DFT results

CaLiLuIn (F-43m) | HSE12s+SOC | elastic constant C<sub>44</sub>: 40.57 GPa | polycrystalline Poisson's ratio ν (Hill average): 0.198 | polycrystalline P-wave velocity: 3.889 km/s | transverse acoustic velocity v<sub>T</sub> in polycrystalline form: 2.387 km/s | Debye temperature (elastic): 262.9 K
β-HgS (F-43m), -0.5% uniaxial strain along [001] | r2SCAN meta-GGA | volume: 26.0 Å3/atom [experiment: unstrained HgS (F-43m): volume = 25.05 Å³/atom (diffraction)]
Gd<sub>2</sub>Ni<sub>2</sub>Sn (Immm) | SevenNet-l3i5 (machine-learned potential) | ΔE<sub>f</sub>: -0.61 eV per atom
TiNbC2 (P-6m2) | HSE06 hybrid DFT | theoretical band gap E<sub>g</sub>: 0.00 eV
BaSrO<sub>4</sub> (Cmmm) | r²SCAN+D4 | ΔE<sub>f</sub>: -2.10 eV per atom
CsNa2SbSeS3 (Cm) | DFT (PBEsol) | static relative permittivity: 7.9
Sn<sub>2</sub>PtS<sub>6</sub> (P-3m1) | LDA (VWN) | theoretical band gap E<sub>g</sub>: 0.69 eV
BaSr2CaO4 (P4/mmm) | SevenNet-0 (machine-learned potential) (remark: doubtful: the cell and its end members may not have kept one structure) | energy of mixing ΔE<sub>mix</sub> (reference states: BaSr<sub>3</sub>O<sub>4</sub> and BaCa<sub>3</sub>O<sub>4</sub>, both in space group Pm-3m): 12.54 meV/atom